Calculations on hexagonal lanthanum bromide (space group P6_3/m, No. 176) with SCAN yield a volume of 32 Å³/atom. Experimentally, LaBr3 (P63/m) has a volume of 30.98 Å³/atom (diffraction).
With PBE0, we obtain for tetragonal tungsten disilicide a volume of 13 Å³/atom. Experimentally, it has a volume of 13.48 Å³/atom (diffraction).
Calculations on tetradymite-type Sb2Te2Se with LAK yield a volume of 34 Å³/atom. Experimentally, Sb2Te2Se (R-3m) has a volume of 30.32 Å³/atom (302 K, diffraction).
Calculations on KOH (space group P21/c) with r²SCANh yield a volume of 14 Å³/atom. Experimentally, KOH (P21/c) has a volume of 14.04 Å³/atom (diffraction).
Calculations on Heusler Ni2TiGa with optB88-vdW yield a volume of 13 Å³/atom. As measured, Ni2TiGa (Fm-3m) has a volume of 12.71 Å³/atom (diffraction).
With RPBE, we obtain for siderite (iron carbonate) (space group R-3c, No. 167) a volume of 10 Å³/atom. Measurements on FeCO3 (R-3c) find a volume of 9.77 Å³/atom (diffraction).
Calculations on spinel iron chromite with r²SCAN0 yield a volume of 10 Å³/atom. In the lab, it shows a volume of 10.50 Å³/atom (diffraction).
Calculations on nine-layer rhombohedral barium ruthenate with vdW-DF3-opt2 yield a volume of 14 Å³/atom. As measured, it has a volume of 13.78 Å³/atom (diffraction).